Calculated properties

PBEsol run on Ta1 Te4 in C2/c, Pd-on-Ta substitution, site fraction 1/6 finished: computed gap between filled and empty levels = 0.000 eV
PBEsol+SOC run on Ba2 S6 Sn1 Te1 in Pmn2₁ finished: computed band gap = 0.64 eV
PBEsol+DMFT run on Ca2 Mn1 O4, (010)-oriented film, film thickness ~14 Å, plane indexed on the ordered lattice, Mg replacing the outermost Ca atoms finished: largest lasting moment of a d shell in the paramagnet = 3.042 μB, largest instantaneous moment of a d shell = 3.232 μB
MACE-MPA-0 (machine-learned potential) run on Co12 Mo1 Nb1 Ta2 in C2, neutral Co monovacancy (site 3 of 6), vs. pure elements, 32 atoms/cell finished: formation energy = 1.74 eV
PBEsol run on Cu3 Fe1 Sb4 Te4 in Pm (remark: not the ground state) finished: density of states within about 0.4 eV of the Fermi level = 0.392 states/eV per atom, spin polarisation near the Fermi level = -46.01 %, shear modulus (Hill average) = 19.02 GPa, Young's modulus (Hill average) = 50.82 GPa, highest zone-centre vibration of the computed cell = 247.3 cm⁻¹, largest spin moment on one atom = 2.294 μB
HSE06+D3 run on Sn4GeSe10 in C2/m finished: computed smallest direct gap = 1.238 eV
HSE06 run on C2 Nb1 Si1 (100) in Pmn2₁, 9.5 Å thick finished: computed band gap = 0.00 eV
r2SCAN run on Hf5 Rh4 Ru1 (110) in P4/mmm, 4.6 Å thick finished: mean distance to the nearest neighbour = 2.611 Å, distance between the film's outermost nuclei = 2.340 Å, shortest distance between two atoms = 2.604 Å
LDA run on Sr2Zn3 in Cmce, (110) surface, 9.9 Å film finished: density of states within about 0.2 eV of the Fermi level = 0.685 states/eV per atom
v2-sregTM run on N2 O6 Pd1 in P2₁/c, two-dimensional crystal, 2 layers thick finished: computed band gap = 1.75 eV
HSE06 run on Mo2 V7 W2 (100) in C2/m, 5.4 Å thick (remark: doubtful: it includes the strain energy of another functional's geometry) finished: surface energy = 3.34 J/m²
r2SCAN run on Ag1 Cu2 Sb2 Sr1 in P3̄m1 finished: lattice constant a = 4.415 Å, lattice constant c = 7.872 Å
HSE06+D3 run on ReSTe in P-1, sheet, 1 layer finished: electron affinity = 3.82 eV
HISS run on Ti3 W4 (100) in Fmm2, 7.9 Å thick finished: density of states within about 0.2 eV of the Fermi level = 0.677 states/eV per atom
HISS run on tetragonal scheelite BiVO₄ in I4₁/a finished: computed band gap = 3.78 eV
HISS run on wolframite-type ScNbO₄, Ag-on-Sc substitution, site fraction 1/4 finished: computed widest gap near the Fermi level = 2.661 eV, computed gap between filled and empty levels = 2.300 eV, net spin moment of the cell = 2 μB, largest spin moment on one atom = 0.956 μB; vs expt.: undoped ScNbO4 (monoclinic wolframite-type, P2/c): band gap 4.8 eV (powder, UV-vis diffuse reflectance)
WC run on Ca1 La2 Mg1 (110) in P4/mmm, 14.1 Å thick finished: density of states within about 0.2 eV of the Fermi level = 1.098 states/eV per atom
r2SCAN run on Fe1 Ni2 (101̄0) in P6̄2m, 11.7 Å thick finished: computed band gap = 0.00 eV
HSE06 run on ZrCr6P4 in P-6m2 finished: density of states within about 0.4 eV of the Fermi level = 0.639 states/eV per atom
HSEsol run on Cr5 Ge2 Mn3 Si2 W4 in Fmm2 finished: computed band gap = 0.00 eV
PBEsol run on ilmenite NiTiO3 in R-3, Pt substituting for Ni, 1 in 8 (remark: not the ground state) finished: substitution energy = 2.73 eV
vdW-DF2 run on Ga3 Pd1 Rh2 Sc3 (101̄0) in P6̄2m, 18.6 Å thick finished: work function = 4.18 eV
PBEsol run on Ag3Sn in Imm2 finished: formation energy = -0.01 eV per atom; vs expt.: Ag3Sn (Pmmn): formation enthalpy -18.76 kJ/mol (298.15 K, solid-state EMF at 327-427 K)
PBEsol run on Ag1 Co1 in P3m1, Cu-on-Ag substitution (site 1 of 2), site fraction 1/18 finished: density of states within about 0.4 eV of the Fermi level = 0.702 states/eV per atom, spin polarisation near the Fermi level = -55.84 %, net spin moment of the cell = 30.52 μB, largest spin moment on one atom = 1.775 μB